Simulation summary

Task: estimate the MACE-MPA-0 (machine-learned potential) result for Ba3OSn (space group Imma) (remark: without LO-TO splitting).
Answer: highest Γ-point phonon frequency 262 cm⁻¹

Q: What does EAM (force field) give for FeMo2NiTa2 (space group C2/m)?
A: The bulk modulus is 187 GPa.

Task: estimate the WC result for ClCsNaO2 (space group Cm).
Answer: D(E) averaged from about 0.2 eV below to about 0.2 eV above E_F 1.571 states/eV per atom

Task: estimate the DFT (PBEsol) result for Cu3K2P2Rb (space group R-3m).
Answer: mean atomic volume 23.0 Å³ per atom

Q: What does DFT (PBEsol) give for GeLi2S3 (space group Cc)?
A: The G_Hill is 14.92 GPa, the polycrystalline Young's modulus (Hill) is 39.25 GPa, the polycrystalline Poisson's ratio ν (Hill average) is 0.316, the isotropic aggregate V_P is 4.677 km/s and the transverse elastic wave velocity in the polycrystal is 2.427 km/s.

Q: What does rVV10 give for SnMo2S5Se (space group Cm) (-1% biaxial strain in the (001) plane)?
A: The mean atomic volume is 21.0 Å³ per atom.

Q: What does MS0 give for Mg2CdZnTe4 (space group R3m)?
A: The mean atomic volume is 32.8 Å³ per atom.

Q: What does DFT (r2SCAN) give for Au4Rb4SSe2Te (space group Imm2) (at p = 4 GPa)?
A: The unit-cell edge length a is 6.440 Å, the length of lattice vector b is 12.81 Å, the length of lattice vector c is 8.220 Å, the density is 7.085 g/cc, the mean nearest-neighbour (NN) spacing is 2.698 Å and the shortest Te–neighbor distance in the first coordination shell is 2.572 Å.

Q: What does WC give for LaS2Tl (space group R-3m)?
A: The calculated smallest direct gap is 2.462 eV.

Task: estimate the PBEsol on HSE06 bands + spin-orbit coupling result for half-Heusler GeIrTa.
Answer: electron mobility (directional average, 300 K) 527.2 cm²/(V s) and p-type carrier mobility at room temperature (orientational average) 107.8 cm²/(V s)

Task: estimate the DFT (PBEsol) result for Pb3ZnSnTe5 (space group R3m).
Answer: density 7.838 g/cc, mean nearest-neighbour (NN) spacing 3.092 Å, unit-cell edge length a 4.409 Å, length of lattice vector c 54.50 Å and mean bond length between the Zn site and its 6 nearest neighbours 2.932 Å

Task: estimate the hybrid DFT (HSE06) result for YCo3B2 (space group P6/mmm) (at 15 GPa).
Answer: D(E) averaged from about 0.2 eV below to about 0.2 eV above E_F 0.291 states/eV per atom

Q: What does DFT (PBEsol) give for BeMgS4Zn2 (space group P-42m) (biaxially strained by -1% in the (100) plane)?
A: The static k value is 8.2.

Task: estimate the hybrid DFT (HSE06) result for Ba2Bi2Ca3O2 (space group P-4m2) (remark: doubtful: the cell and its end members may not have kept one structure).
Answer: mixing energy relative to Ba5Bi2O2 and Ca5Bi2O2 in the P4/mmm structure 58.27 meV atom⁻¹

Task: estimate the DFT (PBEsol) result for InLu2 (space group P63/mmc).
Answer: D(E) averaged from about 0.2 eV below to about 0.2 eV above E_F 1.138 states/eV per atom, ħω_p (directional average) 3.354 eV, free-carrier plasma energy in the ab plane 2.814 eV, intraband plasma frequency ω_p (E ∥ c) 4.233 eV, orientation-averaged ρλ product 14.92 10⁻¹⁶ Ω m² and basal-plane ρλ 20.74 10⁻¹⁶ Ω m²

Task: estimate the DFT (LDA) result for Li3H3P2 (space group Pm).
Answer: electron effective mass 0.57 m_e

Task: estimate the DFT (r2SCAN) result for Au2CdGeSSeTe2 (space group Cm).
Answer: ΔH_f -0.18 eV per atom

Q: What does hybrid DFT (HSE06) give for Ag2Al2S3O (space group Pc)?
A: The calculated energy band gap is 2.61 eV.

Q: What does DD-r2SCANH give for AsBr2Cl4NaRb2 (space group I4/mmm)?
A: The calculated smallest direct gap is 5.089 eV.

Q: What does PET-MAD-S 1.6 (machine-learned potential) give for Y2Au2In (space group Cmmm)?
A: The G_Hill is 37.07 GPa, the polycrystalline Young's modulus (Hill) is 95.82 GPa, the polycrystalline Poisson's ratio ν (Hill average) is 0.292, the isotropic aggregate V_P is 3.621 km/s, the transverse elastic wave velocity in the polycrystal is 1.961 km/s and the Debye temperature from elastic constants is 227.0 K.

Q: What does DFT (r2SCAN) give for Al5As2P2Sb (space group C2)?
A: The ΔH_f is -0.58 eV per atom.

Task: estimate the DFT (PBEsol) result for LaAsO4 (space group I41/a) (remark: without LO-TO splitting).
Answer: highest Γ-point phonon frequency 801 cm⁻¹

Task: estimate the HISS result for Ba2CaNbO6 (space group C2/m) (-4.5% uniaxial strain along [100]).
Answer: calculated energy band gap 0.00 eV

Q: What does hybrid DFT (HSE06) give for C2NZr3 (space group I4/mmm)?
A: The lowest zone-centre optic mode frequency (negative when imaginary) is 190.0 cm⁻¹.

Task: estimate the DFT (LDA) result for C4Hf3Mo (space group Pm-3m).
Answer: mean atomic volume 11.3 Å³ per atom

Task: estimate the DFT (LDA) result for BaIn2P2 (space group R-3m).
Answer: mean atomic volume 26.5 Å³ per atom
Experiment gives BaIn2P2 (P21/m) a volume of 26.92 Å³/atom (90 K, diffraction).

Task: estimate the AM05 result for BBeGa (space group F-43m) (remark: without LO-TO splitting).
Answer: highest Γ-point phonon frequency 470 cm⁻¹

Task: estimate the r2SCAN+D3(BJ) result for InSb3SeTe5 (space group R3m).
Answer: lowest zone-centre optic mode frequency (negative when imaginary) 15.87 cm⁻¹

Q: What does DFT (r2SCAN) give for γ-Ni2O4Si (biaxially strained by -1.6% in the (110) plane)?
A: The largest atomic spin magnetic moment is 1.679 μ_B, the strain energy per atom is 5.908 meV atom⁻¹ and the average of the two in-plane principal stresses (tension taken as positive) is -6.455 GPa.
When unstrained Ni2O4Si (Pnma) is measured, the ordered moment is 2.08 μB (for Ni, 2 K, neutron powder diffraction).

Q: What does HSEsol give for GaNiZr4 (space group I422)?
A: The D(E) averaged from about 0.2 eV below to about 0.2 eV above E_F is 0.836 states/eV per atom.

Task: estimate the B3PW91 result for cubic F6Rb2Si.
Answer: calculated energy band gap 9.77 eV

Task: estimate the DFT (r2SCAN) result for BCo (space group Pnma) (biaxially strained by +1.5% in the (010) plane).
Answer: lowest zone-centre optic mode frequency (negative when imaginary) 189.7 cm⁻¹